DFT results

The (010) surface of SrCaO4 (space group C2/m) (9.5 Å film) was studied in HISS, where its computed band gap equals 4.6 eV.
AuCuBaP4 (space group Fdd2) was studied in HSE06, where its computed band gap equals 0.8 eV.
Within HSE06+D3(BJ), a freestanding sheet of Mo2WTa2S10 (space group Cm) (2 monolayers) is found to have a computed band gap of 0.0 eV.
Within PBEsol+DMFT, Fe2La2O3S2 (space group I4/mmm) is found to have a computed band gap of 1.9 eV.
Within HSE06, WCo5Al4 (space group P4/mmm) is found to have a computed band gap of 0.0 eV.
the (010) GeSi5 surface (space group Pmn21) (11.6-Å-thick slab passivated with hydrogen) was studied in r2SCAN, where its computed band gap equals 1.2 eV.
Within HSE06, a (0001) slab of Pd3Rh2 (thickness ≈ 11 Å, indexed as {111} in the underlying cubic cell) is found to have a computed band gap of 0.0 eV.
Within PBEsol+DMFT, the (10-11) Zn2Cu2PdTi2 surface (space group R-3m) (film thickness 7.2 Å) is found to have a computed band gap of 0.0 eV.
the (100) CrMn2CGe surface (space group I4/mcm) (film thickness 5.2 Å) was studied in HSE03, where its computed band gap equals 0.0 eV.
the (100) TaTi surface (space group P4/nmm) (film thickness 11.4 Å) was studied in PBEsol, where its computed band gap equals 0.0 eV.
In12PtPdCa2 (space group I4/mmm) was studied in PBEsol, where its computed band gap equals 0.0 eV.
The (100) surface of CdSnWO6 (space group P42nm) (7.3 Å film) was studied in HISS, where its computed band gap equals 4.6 eV.
the (110) In4PdIrBa2 surface (space group Amm2) (film thickness 9.8 Å) was studied in HSE06, where its computed band gap equals 0.0 eV.
Ba8Pt3Pd2 (space group C2/m) was studied in HISS, where its computed band gap equals 0.0 eV.
Within SOGGA11, Ag3Nb4 (space group P6/mmm) is found to have a computed band gap of 0.0 eV.
the (100) PtHfSr surface (space group P4/nmm) (film thickness 7.0 Å) was studied in LDA, where its computed band gap equals 0.0 eV.
When NiMoO4 (P2/c) is measured, the band gap is 1.7 eV (polycrystal, 295 K, optical reflectance edge). Within HSE06, wolframite-type nickel(II) molybdate (space group P2/c) (remark: not the ground state) is found to have a computed band gap of 2.5 eV.
Within HSE06, MoCrNb (space group Imma) is found to have a computed band gap of 0.0 eV.
Within r2SCAN, GaScY2N4 (space group C2/m) is found to have a computed band gap of 1.0 eV.
Within PBEsol+DMFT, Li3NbO4 (trilithium niobate) (space group Pmn21) is found to have a computed band gap of 6.1 eV.
Within HSE06, HfTl2Cl4Br2 (space group C2/m) is found to have a computed band gap of 4.4 eV.
Within HSE06, a (11-20) slab of Au2MgBa (about 14 Å thick, orientation given in the ordered crystal's axes, with palladium in place of the outermost gold) is found to have a computed band gap of 0.0 eV.
the (010) Fe3Si4 surface (space group C2/m) (film thickness 7.2 Å) was studied in r2SCAN+rVV10, where its computed band gap equals 0.0 eV.
the (11-20) In6Pd2Rh surface (space group P-3m1) (film thickness 4.5 Å) was studied in HSE06, where its computed band gap equals 0.0 eV.
Within HSE06, PdPt3 (space group P63/mmc) is found to have a computed band gap of 0.0 eV.
the (100) AlGa3La surface (space group I4mm) (film thickness 6.7 Å) was studied in HSE06, where its computed band gap equals 0.0 eV.
Within HISS, Ga4Rh2IrSr (space group R-3m) is found to have a computed band gap of 0.0 eV.
the (100) CuBa2O3 surface (space group Immm) (film thickness 9.4 Å) was studied in HSE06, where its computed band gap equals 0.0 eV.
Within HSE06, Zr2FePtSb2 (space group I-42d) is found to have a computed band gap of 1.6 eV.
W6Mo2Nb2Ta (space group Cm) was studied in r2SCAN+rVV10, where its computed band gap equals 0.0 eV.
The (100) surface of HfGeTe (space group P4/nmm) (9.6 Å film) was studied in SOGGA, where its computed band gap equals 0.0 eV.
the (100) W2Nb5Ta surface (space group I4/mmm) (film thickness 11.4 Å) was studied in HSE06, where its computed band gap equals 0.0 eV.